[LDA] Sr3NiN3 (space group Cmcm): calculated bandgap energy = 0.00 eV
[r2SCAN] tetragonal In5SiS4 (space group I4/m): average DOS within approximately ±0.2 eV of the Fermi level = 0.220 states/eV per atom
[r²SCAN+D3(BJ)] rhombohedral Bi3Se4 (space group R-3m), [0001] axis strained uniaxially by -1%: V/N = 28.9 Å³/atom [expt.: unstrained Bi3Se4 (R-3m): volume = 29.67 Å³/atom (diffraction)]
[LDA] K2SI3Br3 (space group Fmm2) (remark: doubtful: the gap is so narrow that the bands may be inverted): hole eff. mass (directional harmonic avg.) = 0.636 m₀